[LDA] Li2Lu2Pd2SiGe (R3m), 1 + 1 superlattice: theoretical band gap = 0.50 eV
[PBEsol] Mo2Fe3Co2Ni3 (Pm, no. 6), 1 + 1 superlattice: magnetic moment = 0.84 μB per atom
[PBEsol] Hf2Au2InGa (R3m, no. 160), 1 + 1 superlattice: electron effective mass = 0.33 electron masses
[PBEsol+SOC] Fe2Co4ZnSi (P4/mmm, no. 123), 1 + 1 superlattice: magnetic moment = 1.24 μB per atom
[r2SCAN] MgCu2SnS4 (P-42m, no. 111): lattice constant a = 5.516 Å, lattice constant c = 5.401 Å, density = 4.025 g/cm³, mean distance to the nearest neighbour = 2.342 Å, mean distance from S to its 4 nearest neighbours = 2.374 Å
[r2SCAN] RbGaAsH (P63mc, no. 186): formation energy = -0.49 eV per atom
[PBEsol] Fe2CoNi4W (P4/mmm), 1 + 1 superlattice: volume = 11.1 Å³ per atom
[PET-OMat-S (machine-learned potential)] Hf2AuIn (I4/mmm, no. 139): bulk modulus = 115 GPa
[PET-OMat-S (machine-learned potential)] rock-salt LaN (Fm-3m): volume = 18.7 Å³ per atom; vs expt.: volume = 18.62 Å³/atom (diffraction)
[HSE06] Ba2Co3Rh3Pb4 (P6/mmm, no. 191), 2 + 2 superlattice (remark: doubtful): formation energy = -0.19 eV per atom
[PBEsol] IrGe (Pnma, no. 62): volume = 15.5 Å³ per atom; vs expt.: volume = 15.37 Å³/atom (diffraction)
[PET-OMat-S (machine-learned potential)] Ba2CoGe (R3m): volume = 35.8 Å³ per atom